L12 ErPt$_3$
functional: revPBE
formation enthalpy: -1.03 eV atom⁻¹
experiment: formation enthalpy = -374.4 kJ/mol (powder, direct synthesis calorimetry)

Ca$_2$Ta$_2$O$_7$ (C2)
functional: PBE0
formation enthalpy: -3.16 eV atom⁻¹

Ru2TiSi (Fm-3m)
functional: r2SCAN meta-GGA
lattice parameter a: 5.968 Å
experiment: a = 5.96 Å (L2_1, powder, XRD Rietveld refinement)

SrGa2S4 (Fddd)
functional: DFT (PBE)
average volume per atom: 24.3 A^3/atom

YAg$_2$ (I4/mmm)
functional: PET-OMATPES (a learned potential that was trained on r2SCAN), at its own relaxed structure and not DFT's
average volume per atom: 21.2 A^3/atom

SnGeS$_3$ (P2$_1$/c)
functional: r2SCAN+D4
lattice parameter a: 7.329 Å
unit-cell edge length b: 10.592 Å
unit cell dimension c: 6.826 Å
β: 106.09 deg
experiment: b = 10.22, c = 6.873 Å (on the paper's own axes)

chalcopyrite ZnSnAs$_2$ (I$\bar{4}$2d)
functional: DFT (PBEsol)
lattice parameter a: 5.842 Å
unit cell dimension c: 11.727 Å
experiment: a = 5.851, c = 11.703 Å (experimental value quoted from earlier work)

pyrite-type NiS$_2$
functional: r2SCANh
elastic stiffness constant C$_{33}$: 187 GPa
elastic stiffness constant C$_{44}$: 70.1 GPa
elastic stiffness constant C$_{66}$: 70.1 GPa

CoTa$_2$O$_6$ (P4$_2$/mnm)
functional: revPBE
lattice parameter a: 4.835 Å
unit cell dimension c: 9.171 Å
experiment: a = 4.736, c = 9.171 Å (diffraction)

rock salt SrS
functional: r2SCAN+rVV10
average volume per atom: 27.2 A^3/atom
experiment: volume = 27.14 Å³/atom (diffraction)

B2 TiNi (Pm-3m)
functional: BLYP
lattice parameter a: 3.045 Å
experiment: a = 3.015 Å (B2, 298 K)

ulexite (NaCaB$_5$O$_6$(OH)$_6$·5H$_2$O)
functional: r2SCANh
rigidity modulus μ of the isotropic aggregate: 18.8 GPa
E (polycrystalline average): 48.5 GPa
ν$_{iso}$: 0.293
elastic stiffness constant C$_{11}$: 82.1 GPa
elastic stiffness constant C$_{12}$: 18.6 GPa
elastic stiffness constant C$_{13}$: 20.1 GPa